First-principles data

Hf (hafnium) (#191); AM05; single-crystal elastic constant C13: 49.06 GPa; single-crystal elastic constant C33: 258.9 GPa; single-crystal elastic constant C44: 52.67 GPa; νH: 0.260; polycrystalline longitudinal elastic wave velocity vl: 3.822 km/s; polycrystalline transverse sound velocity: 2.176 km/s [expt.: Hf (hcp, P63/mmc): Poisson's ratio = 0.3, longitudinal speed of sound = 3671 m/s (293 K), transverse speed of sound = 2000 m/s]
RuO2 (P42/mnm); LDA; atomic volume: 10 Å³ per atom [expt.: volume = 10.46 Å³/atom (diffraction)]
L12 Ag3Au (Pm-3m); PBE; mean density of states in a window of roughly ±0.2 eV centred on EF: 0.260 states/eV per atom; ⟨vF⟩: 10.85 10⁵ m/s
cubic potassium zinc fluoride; PBEsol; atomic volume: 13 Å³ per atom [expt.: volume = 13.29 Å³/atom (diffraction)]
elpasolite Cs2NaScF6 (#225); PBEsol; νH: 0.274; polycrystalline longitudinal elastic wave velocity vl: 3.936 km/s; polycrystalline transverse sound velocity: 2.197 km/s; elastic Debye temperature θD: 283.2 K
wurtzite zinc selenide (#186), at a pressure of 0.5 GPa; PBEsol; atomic volume: 22 Å³ per atom [expt.: ZnSe (P63mc) at ambient pressure: volume = 22.39 Å³/atom (diffraction)]
Zn2HgSSe2 (#119); PET-OMat-S (machine-learned potential); single-crystal elastic constant C44: 34.07 GPa; νH: 0.308; polycrystalline longitudinal elastic wave velocity vl: 3.823 km/s; polycrystalline transverse sound velocity: 2.014 km/s; elastic Debye temperature θD: 230.5 K
MgCdS2 (#156); PET-MAD-S 1.6+D3(BJ) (machine-learned potential); atomic volume: 24 Å³ per atom
Hf2TiC3 (#164); PBEsol; formation enthalpy: -0.9 eV atom⁻¹
hexagonal InGaO3; PBE+D3(BJ); lowest q = 0 optical phonon frequency ν_opt (minus sign if imaginary): 80.56 cm⁻¹
VH2 (vanadium dihydride) (#225), lattice parameters set to NbH2 values; revPBE; mean density of states in a window of roughly ±0.2 eV centred on EF: 0.666 states/eV per atom; ⟨vF⟩: 2.604 10⁵ m/s; maximum site-projected spin moment: 0.000 μB
vacancy-ordered double perovskite rubidium hexachlorostannate (#225); PBE; electron effective mass m*: 0.51 m₀